Calculated properties

Experiment gives WP (Pnma) a volume of 14.39 Å³/atom (diffraction). WP in P-6m2 was studied in DFT-r2SCAN, where its volume per atom equals 14.5 Å³/atom.

BaSrRu2O6 in Imm2 was studied in DFT (LDA), where its net magnetization equals 0.30 μB per atom.

ScAl2N3 in P3m1 (+1.5% uniaxial strain along [1-100]) was studied in DFT-PBEsol, where its m_h* (harmonic average over directions) equals 2.121 mₑ, its energy relative to the unstrained structure equals 1.784 meV atom⁻¹ and its uniaxial stress σ (positive in tension) equals 3.304 GPa.

SrI2 in Fm-3m was studied in DFT-r2SCAN, where its electron band mass equals 0.52 mₑ.

A two-dimensional (2D) nanosheet of ZrHfN2Cl2 was studied in DFT-HSE06, where its computed E_gap equals 3.15 eV.

Measurements on WO2 (P21/c) find a volume of 11.09 Å³/atom (diffraction). Within DFT (LDA), WO2 in P63/mmc is found to have a volume per atom of 11.1 Å³/atom.

TiHfPb2O6 in Pmm2 was studied in PBE0, where its computed E_gap equals 4.31 eV.

Mn2Fe4CdPb in R-3m was studied in TPSS, where its computed E_gap equals 0.00 eV.

Within vdW-DF-C09, MoSnS4 in P-6m2 is found to have a volume per atom of 19.4 Å³/atom.

Co6NbTa in P4/mmm (-2% uniaxial strain along [100]) was studied in DFT-PBE, where its computed E_gap equals 0.00 eV.

Within DFT-r2SCAN, TaHfC2 in P4/mmm is found to have a volume per atom of 11.7 Å³/atom.

CuZrSi2 in P4/nmm was studied in DFT-PBE, where its volume per atom equals 15.6 Å³/atom.